Calculated properties

According to r2SCAN, the (100) face of barium cobaltate (Cmcm) (11.4-Å-thick slab) has an average nearest-neighbor distance of 1.998 Å, a z_max − z_min of the slab's atomic positions of 10.98 Å and a shortest interatomic distance of 1.797 Å.
According to r2SCAN, Si substituting for As (next to 1 Al and 3 Ga) in Ga2Al4N3As3 (P3m1) (1 in 9) has a lattice constant a of 3.530 Å, a lattice parameter c of 17.85 Å, an average of the 4 shortest interatomic distances from the doping site of 2.310 Å and a per-atom volume change ΔV/V0 of -0.908 %.
According to MACE-MPA-0 (machine-learned potential), Co4 Ge3 Mn4 Sn1 Ti4 (P-43m) has a S-wave velocity of the polycrystalline material of 3.285 km/s and a Debye temperature ΘD from the average sound velocity of 463.7 K.
At the WC level, the (100) surface of Y2RhAl4Ge2 (I4/mmm) (6.2 Å film) (remark: doubtful: it includes the strain energy of another functional's geometry) shows a surface energy σ of 1.49 J m-2.
According to PBEsol, Pt4Cu3AgBi8 (P-3m1) has a volume of 22.3 A^3/atom.
According to HSE06, K replacing La (next to 2 S, 1 Sn and 3 Te) in La6 S1 Sn2 Te3 (P-1) (1-in-18 replacement) (remark: doubtful: it includes the strain energy of another functional's geometry) has an energy of substitution of 1.20 eV.
At the r2SCAN level, the (001) face of Pb3 Se5 Sn2 (Immm) (10.7-Å-thick slab) shows an ionisation energy of 4.88 eV.
According to r2SCAN, a (11-20) film of potassium hexafluoroplatinate(V) (approximately 7 Å thick) has a calculated bandgap energy of 0.00 eV.
At the vdW-DF-C09 level, vanadium replacing Ti in B1 Ni2 Rh4 Ti2 (I4/mmm) (1-in-8 replacement) (remark: doubtful: it includes the strain energy of another functional's geometry) shows an energy of substitution of 1.56 eV.
According to PBEsol+DMFT, Cu2MnGaSe4 (I-42m) has a max. long-lived d moment (PM state) of 4.231 μ_B and a largest unscreened (instantaneous) d-shell local moment of 4.308 μ_B.
At the PBEsol level, a neutral Ga-on-Ir antisite defect (10-fold site) in Ga1 Ir4 Y4 (C2/m) (27-atom host supercell, chemical potentials taken from the elemental phases) shows a ΔEf of 0.61 eV.
According to r2SCAN, Mn replacing Cu in triclinic copper(II) tungstate (1-in-4 replacement) (remark: not the ground state; doubtful: the moment doesn't fit the electron count, so bands are partly filled on this k-mesh) has a total spin magnetic moment of the cell of 6.645 μ_B and a maximum atom-resolved spin moment of 3.700 μ_B.
According to r2SCAN, the (100) face of Cd1 Cl4 K2 (C2/m) (17.2-Å-thick slab) has a calculated direct gap Eg,dir of 4.597 eV.
At the r2SCAN level, Fe1 Sb3 Se1 Te3 Y8 (R-3m) shows a ΔEf of -1.24 eV atom⁻¹.
According to PET-MAD-S 1.6 (machine-learned potential), I replacing Te (next to 3 Ga) in a sheet of Ga4 In2 S3 Te3 (1-in-9 replacement) has an energy of substitution of 0.50 eV.
As measured, GeSe2 (P21/c) has a formation enthalpy of -102 kJ/mol (by combustion calorimetry in fluorine). According to HSE06, germanium(IV) selenide (P4₁2₁2) has a ΔEf of -0.25 eV atom⁻¹.
At the LDA (VWN) level, Ba replacing La in Ir3 La1 Pt2 (P6/mmm) (1-in-6 replacement) shows a N(E) within ~0.4 eV of EF of 0.895 states/eV per atom.
At the HSE06 level, Fe replacing Pt in A15 V₃Pt (1-in-8 replacement) shows a N(E) within ~0.4 eV of EF of 0.751 states/eV per atom.
According to HSE06, the (11-20) surface of Rb2K2BeAs2 (R-3m) (11.4 Å film) has a calculated direct gap Eg,dir of 0.992 eV.
According to PBEsol, Ru replacing Fe in Fe2 Mn2 Ni11 Pt1 (P2/m) (1-in-4 replacement) has a N(E) within ~0.4 eV of EF of 0.990 states/eV per atom, a spin polarisation of the electronic states near the Fermi level of -13.27 %, a total spin magnetic moment of the cell of 37.18 μ_B and a maximum atom-resolved spin moment of 3.292 μ_B.
According to SevenNet-0 (machine-learned potential), Ni1 Si1 Ti1 (P-62m) has a min. optical phonon freq. at Γ (imag. as negative) of 129.0 1/cm.
At the r²SCAN+SOC level, Ge11 Sn1 (Pm) shows a N(E) within ~0.4 eV of EF of 0.035 states/eV per atom.
According to r²SCAN+rVV10, the (11-20) face of Ge1 Na1 P1 (P6₃mc) (9.0-Å-thick slab) has a conduction band minimum below the vacuum level of 3.40 eV.
At the r²SCAN+rVV10 level, the (10-10) surface of PbAl2ZrO6 (P-3m1) (6.0 Å film) shows a calculated bandgap energy of 2.34 eV.